Compound; Space group; System; Method; Remark; Result; expt.
In₃NP₂; #156; (0001)-plane biaxial strain: +0.8%; SevenNet-l3i5 (machine-learned potential); -; mean atomic volume 22.6 Å³/atom; -
ZrMoSn2S8; C2/m; -; PET-MAD-S 1.6 (machine-learned potential); without LO-TO splitting; maximum zone-center phonon frequency (no LO-TO splitting) 350 cm-1; -
UNiAs₂; #129; -; GGA-PBEsol; not the ground state; "DOS near E_F (about ±0.2 eV) 1.421 states/eV per atom; degree of spin polarisation around E_F 72.73 %; largest on-site spin moment 1.276 μB"; -
MnFe₅Co₂; #139; -; GGA-PBEsol; -; "DOS near E_F (about ±0.2 eV) 0.917 states/eV per atom; degree of spin polarisation around E_F 30.43 %; largest on-site spin moment 2.374 μB; magnetocrystalline anisotropy per atom (positive favours an easy axis over an easy plane) 0.002 meV per atom; MAE density (easy axis if positive) 0.024 MJ/m³; orbital magnetic moment of the most magnetic element 0.047 μB"; -
Sc₅Co; #12; -; r²SCAN; -; mean atomic volume 21.6 Å³/atom; -
Mn₂Co₃NiAu₂N; #42; (001)-plane biaxial strain: -2.25%; MACE-MPA-0 (machine-learned potential); -; "strain-induced change in total energy 9.529 meV per atom; ⟨σ_∥⟩ (tension positive) -5.735 GPa"; -
Sr₃Cr₂O₈; #166; under uniaxial strain of +1.5% in the [0001] direction; GGA-PBEsol; doubtful: differences from other cells or methods may come from unequal k-meshes, smearings or other settings; largest on-site spin moment 0.721 μB; -
UGeS; P4/nmm; -; HSEsol; -; net magnetization 0.69 Bohr magnetons per atom; -
In₃Al₂P₂As₃; #44; -; PET-MAD-S 1.6+D3(BJ) (machine-learned potential); -; elastic-constant Debye temperature T_D 304.9 K; -
Ag₂CuAl₂; #107; -; GGA-PBEsol; -; enthalpy of formation -0.08 eV per atom; -
Sr2B2O5; Immm; -; MACE-MPA-0 (machine-learned potential); without LO-TO splitting; maximum zone-center phonon frequency (no LO-TO splitting) 1299 cm-1; -
Ti₆TeS; #6; -; PET-OMat-S (machine-learned potential); -; "S-wave velocity of the polycrystalline material 2.825 km s⁻¹; elastic-constant Debye temperature T_D 367.6 K"; -
LuNbO₄; #13; -; r²SCAN; -; enthalpy of formation -3.47 eV per atom; -
NaCd₂InS₄; #121; -; HSE; -; computed band gap 2.55 eV; -
Cs2TlBr3; Immm; -; vdW-DF2; -; mean atomic volume 46.4 Å³/atom; -
Sr₂FeIr₄Ge₃; #115; -; PET-OMat-S (machine-learned potential); -; mean atomic volume 18.9 Å³/atom; -
A-type La₂O₃; -; ε = +2% along [112̄0], all other strain components zero; WC; doubtful; directional harmonic mean hole mass ⟨1/m_h*⟩⁻¹ 1.859 m_e; -
Pb₄AgAuO₆; #63; at 20 gigapascals; HSE; -; computed band gap 1.07 eV; -
LaY₂ScP₄; #74; (001)-plane biaxial strain: -1.5%; SOGGA11; -; "strain-induced change in total energy 5.908 meV per atom; ⟨σ_∥⟩ (tension positive) -2.577 GPa"; -
Li₂SiSeO₆; #146; keeping the Li₂SiTeO₆ lattice; HSE; -; bulk modulus B 66 GPa; -
Mg₃YTe₄; #65; +3% (001) biaxial strain, out-of-plane dimension fixed; GGA-PBEsol; -; "optical reflectivity at a wavelength of 589 nm 27.08 %; index of refraction n for 589 nm light 3.146; k (589 nm) 0.258; index of refraction n for 193 nm light 1.162; k (193 nm) 2.097"; -
In₄AlP₃As₂; #119; -; GGA-PBEsol; doubtful; "average high-frequency dielectric constant 13.37; directionally averaged long-wavelength refractive index 3.656"; -
Ge5Se3Te2; R-3m; -; GGA-PBEsol; -; mean atomic volume 23.1 Å³/atom; -
kyanite (Al₂SiO₅); -; -; r²SCAN; -; effective mass of electrons 0.42 m_e; -
C₁₀H₄N₂S₂; #14; (010)-plane biaxial strain: +1%; r2SCAN+D3(BJ); -; effective mass of electrons 2.45 m_e; -
Ca₂MgNi₄Al₃; #115; under uniaxial strain of -0.8% in the [001] direction; WC; doubtful; DOS near E_F (about ±0.2 eV) 0.562 states/eV per atom; -
BS; #186; -; r2SCAN+rVV10; -; enthalpy of formation 0.41 eV per atom; -
Ag₂Mo₂O₇; #2; (100)-plane biaxial strain: +2%; r2SCANh; -; computed smallest direct gap 3.161 eV; unstrained Ag2Mo2O7 (P-1): smallest direct gap = 2.71 eV (diffuse reflectance)
CuAlGaTe₄; #16; -; r²SCAN; -; "ρ_calc 5.359 g/cm³; average nearest-neighbor distance ⟨d_NN⟩ 2.598 Å; lattice parameter a 5.735 Å; lattice constant b 5.764 Å; length of lattice vector c 6.287 Å; Al-site bond length averaged over the 4 nearest neighbours 2.625 Å"; -
RbNdS₂; #166; [0001]–[112̄0] shear strain: +4.5%; HSE; -; largest on-site spin moment 2.852 μB; -
C7H4NiO2S7; C2/c; at 1 GPa; r²SCAN; -; effective mass of electrons 3.79 m_e; -
GaInPAs; Pmm2; at 2 GPa; GGA-PBEsol; -; mean atomic volume 23.3 Å³/atom; -